FeGeSc (#189), under biaxial strain of -1% in the (10-10) plane by GGA-PBE → density of electronic states g(E) within roughly 0.2 eV on either side of the Fermi level 0.981 states/eV per atom, spin polarisation near the Fermi level -46.06 %, maximum site-projected spin moment 1.995 μ_B, strain energy per atom 1.219 meV/atom, average in-plane stress (σ<sub>xx</sub> + σ<sub>yy</sub>)/2 (tensile > 0) -1.325 GPa [lab value: unstrained FeGeSc (hexagonal Fe2P-type, P-62m): ordered moment = 0.53 μB (single crystal, for Fe, 4 K, single-crystal neutron diffraction)]
CdCrSe<sub>2</sub> (#160) by GGA-PBE → density of electronic states g(E) within roughly 0.2 eV on either side of the Fermi level 0.511 states/eV per atom, average electron speed at the Fermi level 3.059 10⁵ m/s, spin polarisation near the Fermi level 100 %, maximum site-projected spin moment 3.966 μ_B